Computed values

Q: What does PBEsol give for TlVF$_{8}$ (space group Amm2, #38) ([001] axis strained uniaxially by -1%)?
A: The computed band gap is 1.56 eV.

Q: What does r2SCAN+SOC give for ReMoPAs$_{3}$ (space group Cm, #8) (remark: doubtful: it includes the strain energy of another functional's geometry)?
A: The formation energy is -0.16 eV per atom.

Task: estimate the r2SCAN result for Sc$_{4}$P$_{3}$S (space group Cmmm, #65) (biaxially strained by -1.6% in the (100) plane).
Answer: volume 18.1 Å³ per atom

Q: What does r2SCAN give for Mn2NbTe4 (space group C2/m)?
A: The density of states within about 0.2 eV of the Fermi level is 0.388 states/eV per atom, the spin polarisation near the Fermi level is 56.34 % and the largest spin moment on one atom is 4.164 μB.

Task: estimate the HSE06+D3(BJ) result for C$_{8}$H$_{6}$S$_{2}$ (space group P2$_{1}$/c, #14).
Answer: computed smallest direct gap 3.533 eV

Q: What does HSE06 give for Cu$_{2}$HgGeSe$_{2}$Te$_{2}$ (space group C2, #5)?
A: The computed band gap is 0.32 eV.

Q: What does BEEF-vdW give for ordered SnZnTe$_{0.75}$Se$_{1.25}$ (space group Cm, #8) (remark: doubtful: it includes the strain energy of another functional's geometry)?
A: The energy relative to the Cmm2 order with 58% unlike pairs is -5.391 meV/atom.

Q: What does rVV10 give for C32H30O8S2 (space group P-1) (at 1 GPa)?
A: The longest distance from C to its first shell of neighbours is 1.496 Å and the change in volume is -5.683 %.

Q: What does N12 give for LaCuAl4Ge2 (space group R-3m)?
A: The computed band gap is 0.00 eV.

Task: estimate the r2SCAN+D3(BJ) result for Ta$_{2}$PdS$_{6}$ (space group C2/m, #12) (biaxially strained by +2% in the (100) plane).
Answer: volume 19.9 Å³ per atom
As measured, unstrained Ta2PdS6 (C2/m) has a volume of 19.25 Å³/atom (diffraction).

Task: estimate the PBEsol+D3(BJ) result for GaAlBP$_{3}$ (space group Imm2, #44).
Answer: mean electron effective mass 0.34 electron masses

Task: estimate the r2SCAN+rVV10 result for Al$_{3}$Ga$_{4}$N$_{4}$P$_{3}$ (space group Imm2, #44).
Answer: formation energy -0.61 eV per atom

Task: estimate the PBEsol+D3(BJ)+U result for kesterite-type Cu$_{2}$ZnGeTe$_{4}$.
Answer: volume 25.5 Å³ per atom

Task: estimate the PBEsol result for tetragonal CsO$_{2}$ (biaxially strained by +2.4% in the (001) plane).
Answer: lowest optical phonon at the zone centre (negative if imaginary) 106.3 cm⁻¹

Q: What does PBEsol give for Ti4SnSiC2 (space group P-6m2) (+1% uniaxial strain along [11-20], other dimensions held)?
A: The density of states within about 0.2 eV of the Fermi level is 0.404 states/eV per atom, the energy relative to the unstrained cell is 1.163 meV/atom and the uniaxial stress, positive in tension is 2.836 GPa.

Task: estimate the PBEsol result for Fe$_{3}$Pd$_{3}$Mn$_{2}$ (space group Pmmm, #47) (biaxially strained by +0.8% in the (001) plane) (remark: not the ground state).
Answer: net magnetic moment 2.07 μB per atom

Q: What does EAM (force field) give for Ag3Cu7 (space group C2/m)?
A: The shear modulus (Hill average) is 17.96 GPa, the Young's modulus (Hill average) is 51.08 GPa, the Poisson's ratio (Hill average) is 0.422, the longitudinal speed of sound in a polycrystal is 3.807 km/s, the transverse speed of sound in a polycrystal is 1.396 km/s and the elastic Debye temperature is 196.5 K.

Q: What does r2SCAN give for AuVF$_{6}$ (space group R$\bar{3}$, #148)?
A: The mean electron effective mass is 3.33 electron masses.

Task: estimate the MACE-MPA-0 (machine-learned potential) result for Be2Hg2ZnTe5 (space group I-4m2).
Answer: shear modulus (Hill average) 19.20 GPa, Young's modulus (Hill average) 50.68 GPa, elastic constant C11 78.55 GPa, elastic constant C12 21.10 GPa, elastic constant C13 38.68 GPa and elastic constant C33 67.59 GPa

Task: estimate the HSE06 result for FeB-type TiSi (space group Pnma) (+1.5% shear strain between [010] and [001]).
Answer: computed band gap 0.00 eV
Measurements on unstrained TiSi (Pnma) find a band gap of 0 eV (metallic, no gap).

Q: What does PET-MAD-S 1.6 (machine-learned potential) give for Hg2Cd3SSe4 (space group R3m)?
A: The lowest optical phonon at the zone centre (negative if imaginary) is 18.90 cm⁻¹.

Task: estimate the r2SCAN result for CrNi$_{3}$ (space group Pmmm, #47) (biaxially strained by +0.5% in the (001) plane).
Answer: density of states within about 0.2 eV of the Fermi level 1.069 states/eV per atom, mean Fermi velocity 2.421 10⁵ m/s, spin polarisation near the Fermi level 41.14 %, largest spin moment on one atom 2.517 μB, energy relative to the unstrained cell 1.428 meV/atom and mean in-plane stress, positive in tension 2.605 GPa

Task: estimate the PET-MAD-S 1.6 (machine-learned potential) result for Nb$_{3}$Ru$_{5}$Ni$_{4}$ (space group Pmmm, #47) (-3% biaxial strain in (100), no Poisson relaxation).
Answer: energy relative to the unstrained cell 41.08 meV/atom and mean in-plane stress, positive in tension -17.60 GPa

Q: What does SCAN+rVV10 give for ScPt$_{6}$Ga (space group P4/mmm, #123)?
A: The formation energy is -0.87 eV per atom.

Task: estimate the PBEsol result for Ba$_{2}$Cu$_{2}$Cd$_{2}$Te$_{5}$ (space group P1, #1) (P1 site ordering, fraction of unlike pairs = 59%).
Answer: longitudinal speed of sound in a polycrystal 2.821 km/s, transverse speed of sound in a polycrystal 1.435 km/s and elastic Debye temperature 153.5 K

Task: estimate the PBEsol result for a sheet of ZrSnSe4 (+1% biaxial strain in its plane).
Answer: density of states within about 0.2 eV of the Fermi level 0.209 states/eV per atom, energy relative to the unstrained cell 1.648 meV/atom and mean in-plane stress, positive in tension 0.668 N/m

Task: estimate the r2SCAN result for rhombohedral BaBiO$_{3}$.
Answer: formation energy -2.03 eV per atom

Task: estimate the SevenNet-l3i5 (machine-learned potential) result for ZrPt$_{6}$Ag (space group Cmmm, #65) (Cmmm ordering).
Answer: bulk modulus 215 GPa

Task: estimate the MS1 result for SiH$_{8}$ (space group I$\bar{4}$m2, #119) (under 0.5 GPa) (remark: doubtful).
Answer: mean electron effective mass 0.82 electron masses

Task: estimate the WC result for HfTi$_{2}$C (space group Cmmm, #65).
Answer: density of states within about 0.2 eV of the Fermi level 0.807 states/eV per atom and mean Fermi velocity 2.801 10⁵ m/s

Task: estimate the r2SCAN result for Cd$_{3}$In (space group Pm$\bar{3}$m, #221) (remark: without LO-TO splitting).
Answer: highest zone-center phonon frequency 118 cm⁻¹

Q: What does PBEsol give for Sc$_{8}$ZrN$_{6}$ (space group R$\bar{3}$, #148)?
A: The volume is 13.9 Å³ per atom.